Simulation summary

With GLLB-SC, we obtain for MgCd₂ZnTe₄ in Pm (under 4.5 GPa pressure) an effective mass of electrons of 0.14 mₑ.

Calculations on NiSi2 in Fm-3m (-1.5% biaxial strain in the (001) plane) with PBE yield a volume of 13.3 Å3/atom. Experimentally, unstrained NiSi2 (Fm-3m) has a volume of 13.17 Å³/atom (diffraction).

Calculations on AgCuBr₂ in R3m (+2.25% strain applied along the [0001] axis) with GFN1-xTB (tight binding) (remark: doubtful) yield a directionally averaged hole effective mass (harmonic mean) of 2.694 mₑ.

With PET-MAD-S 1.6 (machine-learned potential), we obtain for CaF2 in Fm-3m (+0.5% biaxial strain in the (111) plane) an elastic strain energy of 0.237 meV per atom and an average in-plane stress (σxx + σyy)/2 (tensile > 0) of 0.524 GPa.

Calculations on wurtzite magnesium telluride (under biaxial strain of +1.5% in the (0001) plane) with MACE-MPA-0+D3(BJ) (machine-learned potential) yield an elastic strain energy of 3.165 meV per atom and an average in-plane stress (σxx + σyy)/2 (tensile > 0) of 0.993 GPa.

Calculations on sphalerite (zinc sulphide) with Stillinger-Weber (force field) (remark: without LO-TO splitting) yield a top zone-centre optical mode of 473 cm⁻¹. When ZnS (F-43m) is measured, the highest zone-centre phonon is 276.9 cm⁻¹ (inelastic neutron scattering at room temperature).

With HSE06@PBE, we obtain for Ga₆TeSe₂S₃ in Cm a calculated band gap Eg of 1.68 eV.

With r2SCAN, we obtain for hexagonal diamond silicon in P6₃/mmc a calculated band gap Eg of 0.59 eV. When it is measured, the band gap is 1.2 eV (4-layer polytype, optical transmission).

With PET-OMat-S (machine-learned potential), we obtain for CdHg₅Te₆ in C2 a volume of 33.6 Å3/atom.

Calculations on wurtzite SiGe with AM05 yield a ΔE relative to Cm of 19.01 meV per atom.

Calculations on CdSnO3 in R32 (+3% biaxial strain in the (11-20) plane) with r2SCAN (remark: doubtful) yield a directionally averaged hole effective mass (harmonic mean) of 1.473 mₑ.

With PBEsol, we obtain for MgZnO₂ in P3m1 (under biaxial strain of +2% in the (0001) plane) a calculated band gap Eg of 1.62 eV. When Mg0.5Zn0.5O (alloy) is measured, the band gap is 4.5 eV (film).

With PBE, we obtain for TeSe in C2 (C2 order with 100% unlike pairs) a volume of 31.6 Å3/atom.

With PBE, we obtain for rutile vanadium dioxide in P4₂/mnm an a of 4.600 Å, a lattice constant c of 2.852 Å, a crystallographic density Dx of 4.564 g/cc and a nearest-neighbor distance averaged over all atoms of 1.931 Å. Experiment gives VO2 (P42/mnm) a = 4.53, c = 2.869 Å (VO2 (R), rutile, polycrystal) and a density of 4.65 g/cm³ (C4 (rutile type)).

With PET-OMAD-S (machine-learned potential), we obtain for SrBiO2I in Cmcm (-0.5% uniaxial strain along [100]) an elastic strain energy of 0.140 meV per atom and a tension-positive uniaxial stress of -0.413 GPa.

With PBEsol, we obtain for cubic magnesium stannide a volume of 25.7 Å3/atom. Experiment gives it a volume of 25.73 Å³/atom (diffraction).

With optB86b-vdW, we obtain for CaCoNiP₂ in I4̄m2 (+3.6% strain applied along the [001] axis) a calculated band gap Eg of 0.00 eV.

With SevenNet-l3i5 (machine-learned potential), we obtain for a 2D form of TiSnS₂Se₂ (under an in-plane biaxial strain of +4.5%) an elastic strain energy of 30.64 meV per atom and an average in-plane stress σ2D (+ tensile, − compressive) of 2.511 N/m.

Calculations on Zr₂TiGeO₈ in Cm (under 5 GPa pressure) with PBEsol yield a volume of 12.7 Å3/atom.

Calculations on a sheet of GeSe with PBEsol yield a CBM depth below vacuum of 3.42 eV.

Calculations on HfSiS in P4/nmm (+1% biaxial strain in the (001) plane) with PBEsol yield an a of 3.538 Å, a lattice constant c of 7.867 Å, a crystallographic density Dx of 8.049 g/cc, a nearest-neighbor distance averaged over all atoms of 2.598 Å, a shortest Hf–X distance (X in the first shell) of 2.647 Å and a distance from Hf to its farthest first-shell neighbor of 2.770 Å. In the lab, unstrained HfSiS (tetragonal PbFCl type, P4/nmm) shows a = 3.52, c = 8 Å.

With TPSS, we obtain for cubic perovskite lead metastannate in Pm3̄m an enthalpy of formation of -1.43 eV/atom.

With r2SCAN, we obtain for Mg2SiGeO6 in R3 a calculated Eg^dir of 4.626 eV.

Calculations on MgPbO₂ in P4mm with LDA yield a directionally averaged hole effective mass (harmonic mean) of 1.312 mₑ.